Mg₆PbO₈ (Fm-3m)
functional: vdW-DF-cx
compression modulus: 120 GPa

CuAl₃P₂Te₂ (P-4m2)
functional: vdW-DF-cx
compression modulus: 68 GPa

In2BiSe (P4/mmm)
functional: HSE06
compression modulus: 53 GPa

Sc₆TeO₄ (C2/m)
functional: MACE-MPA-0 (machine-learned potential)
compression modulus: 110 GPa

Sc₄RuPd₂Zn (R-3m)
functional: r2SCAN
compression modulus: 115 GPa

Ag7Ge (Fm-3m)
functional: r2SCAN
compression modulus: 100 GPa

KIn₂GaI₄ (P2/m)
functional: PET-OMat-S (machine-learned potential)
compression modulus: 14 GPa

BaMg2Ag3 (P4/mmm)
functional: PET-OMat-S (machine-learned potential)
compression modulus: 43 GPa

Mg₂YIn₃ (Cmmm)
functional: MACE-MPA-0 (machine-learned potential)
compression modulus: 49 GPa

Co₅Ti₆ (Immm)
functional: PBEsol
compression modulus: 172 GPa

MgO (Pm-3m)
functional: AFQMC
compression modulus: 166 GPa
observed: MgO (NaCl-type cubic, Fm-3m): bulk modulus 160 GPa (powder, 300 K, synchrotron XRD in diamond-anvil cell)

MgAlInGeO₆ (R3)
functional: MACE-MPA-0 (machine-learned potential)
compression modulus: 168 GPa